First-principles data

NaFe(TeO₃)₂ [Pbca] was studied in r2SCAN+U, where its formation energy equals -1.48 eV/atom.
Within r²SCAN, RbSr₂BiO₅ [Immm] is found to have a formation energy of -2.11 eV/atom.
Within r²SCAN, IrGa4Al [I4/mcm] is found to have a formation energy of -0.35 eV/atom.
MgSnF₆ [Fm-3m] was studied in r2SCAN0, where its formation energy equals -3.24 eV/atom.
Fe₄AlGe [C2/m] was studied in r2SCAN+rVV10, where its formation energy equals -0.12 eV/atom.
La3Pd2Tl3 [P-62m] was studied in r2SCAN+rVV10, where its formation energy equals -0.69 eV/atom.
Rb₂MgSiTe₄ [I-42m] was studied in r2SCAN+rVV10, where its formation energy equals -0.88 eV/atom.
Within r2SCAN+D4, Tb2GeCl2 [P-3m1] is found to have a formation energy of -1.96 eV/atom.
Mn₂VGe [Fm-3m] was studied in r²SCAN, where its formation energy equals -0.25 eV/atom.
In experiments on InSb (F-43m), the formation enthalpy is -30.5 kJ/mol, or -0.158 eV/atom. Within r2SCANh, zincblende InSb is found to have a formation energy of -0.29 eV/atom.
Within r²SCAN, Fe₆AlGe [R-3m] is found to have a formation energy of -0.08 eV/atom.
Ho₃PbN [Pm-3m] was studied in r²SCAN, where its formation energy equals -1.13 eV/atom.
Within HSE06, LiAlSe₂ [Pna2₁] is found to have a formation energy of -1.24 eV/atom.
HfTi₂N₄ [Cmcm] was studied in PBEsol, where its formation energy equals -1.64 eV/atom.
defect chalcopyrite CdIn₂Te₄ [I-4] was studied in r²SCAN, where its formation energy equals -0.51 eV/atom.
NbCo₄Ga₃ [Im-3m] was studied in r²SCAN, where its formation energy equals -0.19 eV/atom.